First-principles data

According to r2SCAN+rVV10, ordered Bi₂Te₂.₅S₀.₅ (Cm) has a ΔEf of -0.3 eV atom⁻¹.

According to DFT-r2SCAN, CaAl₂P₂(101̄0) (P6₃/mmc) has a work function Φ of 3.6 eV.

At the Meep, on r2SCAN with the gap of HSE06 level, yttrium pyrogermanate (Y₂Ge₂O₇) (P2₁/c) shows a flat-lens zone efficiency at λ = 365 nm of 38.2 %.

At the DFT-r2SCAN level, CuAlSiSe4 (I-4) shows a cell volume per atom of 23 A^3/atom.

According to r2SCAN+rVV10, In2O(PO4) (P-1) has a G of 53 GPa and a tensile modulus of 137 GPa.

At the DFT (LDA) level, Sc₆C₃Se₂ (C2/m) shows a magnetic moment per atom of 0.0 μB/atom.

According to DFT-HSE06, Ag₂CdSiTeSe₃ (Pc) has a cell volume per atom of 27 A^3/atom.

According to DFT-PBEsol, Nb₂AlC MAX phase (P6₃/mmc) has an intrinsic (phonon-limited) resistivity along the easy transport direction at 300 K of 11.95 μΩ-cm, a ratio of the largest to the smallest principal resistivity of 4.55, a resistivity due to phonon scattering at 77 K, calculated with Ziman's formula of 1.53 μΩ-cm, a relative temperature coefficient of the electron-phonon resistivity, d(ln ρ)/dT, at 300 K of 0.425 % per K, a Drude relaxation time at 300 K of 14.2 fs and a DFT-PBEsol intraband plasma frequency of 4.62 eV.

At the DFT-r2SCAN level, hocartite (Ag₂FeSnS₄) (remark: without scattering by spins) shows a r2SCAN phonon thermal conductivity in the a direction at 300 K from Boltzmann transport theory of 1.59 W/mK, a b-axis κl at T = 300 K obtained by solving the BTE with the r²SCAN functional of 1.59 W/mK, a lattice contribution to the c-axis thermal conductivity at 300 K from Boltzmann transport theory at the r2SCAN level of 0.94 W/mK, a r2SCAN-BTE orientationally averaged lattice thermal conductivity at 300 K in the isotopically pure limit of 1.38 W/mK and a max. principal κL (300 K, BTE, r2SCAN) of 1.59 W/mK.

According to harmonic phonons in HSE06 (as a correction to r2SCAN's), zinc silicate-I has a one-dimensional root-mean-square displacement of oxygen at 298 K (HSE06) of 0.092 Å and a centroid of the O partial phonon DOS (HSE06) of 504 cm-1.

At the r2SCAN+DMFT at 600 K with a fixed double counting, paramagnetic, from the conductivity under 0.5 eV level, MAB phase manganese aluminum boride (double counting: fixed, bands: r2scan, kelvin: 600, wavelength: 5000) shows a DMFT plasma frequency from the optical conductivity below 0.5 eV of 2.65 eV.

At the DFT-r2SCAN level, KPd₂Se₃(0001) (R3̄m) shows an ionization energy of 3.7 eV.

At the DFT-r2SCAN level, Zr3ZnO (Cmcm) shows a calculated electronic band gap of 0.0 eV.

At the r2SCAN+U level, Magnéli phase V₅O₉ shows a ΔEf of -2.5 eV atom⁻¹. In the lab, it shows a formation enthalpy of -3380.4 kJ/mol (298 K).

According to an optimally tuned hybrid (PBE-based), Cd2PbSiP4 (I-4) has a tuned short-range exact-exchange admixture of 20.4 % and a spread of the Wannier function used for tuning of 4.15 Å².

At the DFT-r2SCAN level, Sr₄PtCu₃ (Pmm2) shows a cell volume per atom of 28 A^3/atom.

According to PBEsol+U, on the structure from r2SCAN+U, of the electrons alone, at long wavelengths, delafossite cuprous ferrite has a birefringence Δn of 0.133 and a RI of 3.163.

According to r2SCAN+rVV10, LiCaAs (Pnma) has a magnetic moment per atom of 0.0 μB/atom.

At the r2SCAN+U level, nickel metavanadate (NiV₂O₆) (P2₁/c) shows a cell volume per atom of 10 A^3/atom. Experiment gives NiV2O6 (P-1) a volume of 10.88 Å³/atom (diffraction).

At the r2SCAN+rVV10 level, Ag3SbTe4 (C2/m) shows a mean interband contribution to Im ε between 800 and 2500 nm of 32.5, a mean absorption cross section per unit volume of a small sphere in water at wavelengths from 700 to 1350 nm of 5.7 μm² per μm³ and a mean absorption cross section per unit volume of a small sphere in water at wavelengths from 400 to 700 nm of 14.9 μm² per μm³.

At the DFT-r2SCAN level, NaErTi₂O₆(0 0 1) (Pmn2₁) shows a specific surface energy of 1.3 J m⁻².

At the DFT-r2SCAN level, Ag₆(TeO₆)(O₂) (R3̄) shows a calculated lowest direct bandgap of 0.14 eV.

According to r2SCAN+rVV10, Co3InSn2 (P6/mmm) has a ΔEf of 0.0 eV atom⁻¹.

According to HSE06+D3, P2Te3 (P21/c) has a calculated lowest direct bandgap of 1.27 eV, a crystal density of 5.60 g/cm3 and an E_hull (compound itself excluded from the hull) of 135 meV/atom.